DFT results

When a sheet of TaNbS2Se2 (space group Cm) (1 layer) is calculated with PBEsol, the D(E) averaged from about 0.2 eV below to about 0.2 eV above EF is 0.712 states/eV per atom.
When a neutral missing gallium atom (V_Ga) in Ga2AlSc3N6 (space group C2/m) (36-atom cell, from the pure elements) is calculated with PET-MAD-S 1.6+D3(BJ) (machine-learned potential), the defect formation energy is 6.4 eV.
We ran MACE-MPA-0 (machine-learned potential) on MnPdSi (space group P-62m) and found that its polycrystalline shear modulus in the Voigt-Reuss-Hill approximation is 57.10 GPa, its aggregate Young's modulus Y (VRH) is 149.8 GPa, its elastic constant C11 is 216.8 GPa, its elastic constant C12 is 88.22 GPa, its elastic constant C13 is 114.1 GPa and its elastic constant C33 is 142.3 GPa.
We ran PBE on AuAgO (space group Cmme) and found that its theoretical widest band gap in the vicinity of the Fermi level is 0.452 eV and its theoretical gap between the highest occupied and lowest unoccupied levels is 0.452 eV.
We ran PBE on the (110) surface of B2 ScRu (space group Pm-3m) (9.1 Å film) and found that its mean distance to the closest neighbouring atom is 2.722 angstrom, its film thickness (nucleus to nucleus) is 6.694 angstrom and its shortest interatomic distance d_min is 2.717 angstrom.
When a neutral missing oxygen atom (V_O) (site 2 of 3) in SnGe3O8 (space group Cmmm) (24-atom cell) is calculated with PBEsol, the avg. 1NN radial relaxation around the defect (+ outward, − inward) is -0.081 angstrom and the max. displacement of host atoms is 0.319 angstrom.
In the lab, Ti2CaO4 (Cmcm) shows a volume of 10.87 Å³/atom (diffraction). When Ti2CaO4 (space group Cmcm) is calculated with revPBE, the volume per atom is 11 A^3/atom.
We ran r²SCAN on a neutral molybdenum antisite on the zirconium site (Mo_Zr) in C15 Mo2Zr (space group Fd-3m) (24-atom cell, Zr-rich) and found that its defect formation energy is 1.9 eV.